DFT results

* Pt3Ni (110) (Pmmm), t_film = 8.8 Å: HSE (remark: doubtful: it includes the strain energy of another functional's geometry) γ_surf 1.41 J m-2
* FeBiO4 (110) (I41md), t_film = 9.7 Å: r²SCAN highest spin magnetic moment among all atomic sites 2.868 μ_B
* MgZn3O4 (I4/mmm), neutral O vacancy (next to 2 Mg and 4 Zn), 40-atom cell: DFT-LDA computed maximum gap around the Fermi energy 1.365 eV, computed HOMO-LUMO energy gap ΔE_HL 1.365 eV [measured: Mg0.25Zn0.75O (alloy, wurtzite, P63mc): band gap 3.8 eV (film, 300 K, optical absorption)]
* Sc6S5 (110) (C2/m), t_film = 10.3 Å: DFT-LDA DOS within ~0.2 eV of E_F 0.727 states/eV per atom
* TiSiC2 (P-4m2), neutral Ti-on-Si antisite, 32-atom cell: r²SCAN mean outward displacement of first-shell atoms from the defect site 0.105 Å, maximum displacement of a host atom from its unrelaxed position 0.114 Å
* HFeO2 (P1): PBEsol+DMFT largest long-lived d-shell local moment in the paramagnetic state 4.714 μ_B, largest instantaneous d-electron local moment 4.740 μ_B
* BaPdZn2 (R3m): MACE-MPA-0 (machine-learned potential) G_VRH 16.08 GPa, VRH-averaged elastic modulus E 42.52 GPa, elastic constant C11 84.75 GPa, elastic constant C12 45.52 GPa, elastic constant C13 13.81 GPa, elastic constant C33 59.32 GPa
* La2InGe (Amm2), neutral missing germanium atom, 28-atom cell, chemical potentials of the pure elements: HSE (remark: doubtful: it includes the strain energy of another functional's geometry) formation enthalpy 2.88 eV
* Ru2Co3Ni (Pm), neutral Ru vacancy (site 2 of 4), 36-atom cell: r²SCAN DOS within ~0.4 eV of E_F 1.026 states/eV per atom, spin polarization around the Fermi energy -28.70 %, net spin magnetization integrated over the cell 41.7 μ_B, highest spin magnetic moment among all atomic sites 2.006 μ_B
* Ba4Zn2AgAl (Pmm2): r²SCAN average volume per atom 35.9 A^3/atom
* MnCo5Ga6 (Immm), neutral manganese-on-cobalt antisite (site 2 of 3), 24-atom cell, chemical potentials of the pure elements: PET-OMat-S (machine-learned potential) formation enthalpy 0.55 eV
* MoTe2 (P21/m), two-dimensional structure, 1L: PBEsol+DMFT largest long-lived d-shell local moment in the paramagnetic state 0.013 μ_B, largest instantaneous d-electron local moment 1.752 μ_B, ratio of the quasiparticle effective mass to the band mass 1.078
* As2SSe2 (C2/m), Cl substituting for Se (3-fold site), 1 in 12: DFT-LDA (remark: doubtful: the moment doesn't fit the electron count, so bands are partly filled on this k-mesh) computed maximum gap around the Fermi energy 0.381 eV, computed HOMO-LUMO energy gap ΔE_HL 0.000 eV [measured: undoped As2SSe2 (amorphous): optical gap 1.62 eV (298 K, photon energy where absorption coefficient is about 8 cm-1, optical transmission)]
* CSi7 (C2/m): GFN1-xTB (tight binding) DOS within ~0.4 eV of E_F 0.606 states/eV per atom
* InGa4Al2N7 (Cm), neutral gallium-on-aluminum antisite (site 1 of 2), 42-atom cell, chemical potentials of the pure elements: r²SCAN formation enthalpy 1.88 eV
* TaRhSi (Pnma), (001) surface, 10.9 Å film: BEEF-vdW DOS within ~0.2 eV of E_F 0.647 states/eV per atom
* Sc2RuIr, film with its surfaces parallel to the (110) planes, approximately 9 Å thick, with Co on the outermost Ir sites: GGA-PBEsol vacuum work function 4.02 eV
* Ca4Al3GaO10 (Cm): r²SCAN average volume per atom 11.5 A^3/atom
* Ti2GaSi3 (010) (Amm2), t_film = 5.3 Å: r²SCAN vacuum work function 4.43 eV
* ZrTiSn (I4/mmm): PBEsol+SOC DOS within ~0.2 eV of E_F 1.090 states/eV per atom, highest spin magnetic moment among all atomic sites 0.331 μ_B, maximum absolute local orbital moment 0.008 μ_B
* Ti8C3N2 (110) (C2/m), t_film = 5.1 Å: GAM (remark: doubtful: it includes the strain energy of another functional's geometry) γ_surf 2.32 J m-2
* YBiV2O8 (I-4m2), (100) surface, 7.2 Å film: SOGGA electron affinity (EA) 3.97 eV
* MgCN2 (R-3m), cobalt on the magnesium site, 1 of 16 replaced: HSE (remark: doubtful: two programs disagree under PBEsol) substitutional energy 2.19 eV
* Sn3Ge7Si2 (P3m1): r²SCAN (remark: doubtful) DOS within ~0.4 eV of E_F 0.155 states/eV per atom
* Pd2AuBi (110) (Fm-3m), t_film = 7.0 Å: GGA-PBEsol γ_surf 0.89 J m-2
* Ni6BSn2 (111) (Fm-3m), t_film = 13.0 Å: GGA-PBEsol DOS within ~0.2 eV of E_F 0.685 states/eV per atom
* Y2VIr3 (R-3m), neutral Y-on-V antisite, 24-atom cell, from the pure elements: HSE (remark: doubtful: it includes the strain energy of another functional's geometry) formation enthalpy 1.09 eV
* pyrite-type GeN2 (001), t_film = 9.4 Å: N12 ionization potential 4.80 eV
* CrN (I4/mmm), Mn substituting for Cr, 1 in 16: r²SCAN substitutional energy 0.69 eV
* Ba3YSb3 (C2/c), strontium on the barium site (4-fold site), 1 of 12 replaced: r2SCAN+SOC (remark: doubtful: it includes the strain energy of another functional's geometry) substitutional energy 0.14 eV
* BaZnSe2 (101) (P42/m), t_film = 4.3 Å: HSE03+SOC electron affinity (EA) 2.72 eV
* Na2ZrTeO6 (R-3), (11-20) surface, 8.3 Å film: r²SCAN γ_surf 1.45 J m-2